* Heusler MnCo2Si (Fm-3m), +1% biaxial strain in the (001) plane, other dimensions held: LDA net moment 1.2 μB/atom; vs experiment: unstrained MnCo2Si (Fm-3m): saturation moment per atom = 1.195 μB (single crystal, 5 K, SQUID magnetometry)
* Au2AsPSe8 (P1): r²SCAN+rVV10+SOC hole mass (harmonic mean over directions) 1.917 m_e
* ordered PbS₀.₂Te₀.₈ (#160): HSE06 calculated band gap 1.0 eV
* Al₄AuCu (#97): r2SCAN (remark: doubtful) density of states within about 0.2 eV of the Fermi level 0.336 states/eV per atom
* BaY2Ag3 (P4/mmm): PBEsol bulk modulus 53 GPa
* In₂Al₃PAs₄ (#119), strained +1.2% in shear between [001] and [100]: r2SCAN mean distance to the nearest neighbour 2.478 Å, shortest distance from In to its first shell of neighbours 2.606 Å, longest distance from In to its first shell of neighbours 2.619 Å
* Sc₂AsPS₈ (#1): LDA volume 21 Å³/atom
* Rb₂PbF₂Cl₂ (#139): HSE06 lowest optical phonon at the zone centre (negative if imaginary) -45.03 cm⁻¹
* KAgZrF₆ (#149): PBEsol energy of formation -2.9 eV/atom
* InAl4P3As2 (Imm2): TASK hole mass (harmonic mean over directions) 0.351 m_e
* ScCuPb (#216): r2SCAN density 8.392 g/cm³, mean distance to the nearest neighbour 2.727 Å, lattice constant a 6.298 Å, mean distance from the Cu site to its 8 nearest neighbours 2.727 Å
* ZrOsGa (#189): SevenNet-l3i5 (machine-learned potential) bulk modulus 182 GPa
* W₄VN₅ (#187): MACE-MPA-0 (machine-learned potential) shear modulus (Hill average) 194.5 GPa, Young's modulus (Hill average) 508.7 GPa, elastic constant C11 746.0 GPa, elastic constant C12 379.6 GPa, elastic constant C13 229.2 GPa, elastic constant C33 804.5 GPa
* K₂AgIrCl₆ (#164), +0.5% strain applied along the [1-100] axis: HSE06 lowest optical phonon at the zone centre (negative if imaginary) -37.93 cm⁻¹
* ordered Ba₀.₅Sr₀.₅Li₂ (#71): PBEsol (remark: without LO-TO splitting) top optical phonon 285 cm-1
* ordered Ca₀.₇₅Sr₀.₂₅O (#65): HSE06 density 3.826 g/cm³, mean distance to the nearest neighbour 2.429 Å, lattice constant a 6.940 Å, lattice constant b 9.809 Å, lattice constant c 3.466 Å, mean distance from the Ca site to its 6 nearest neighbours 2.437 Å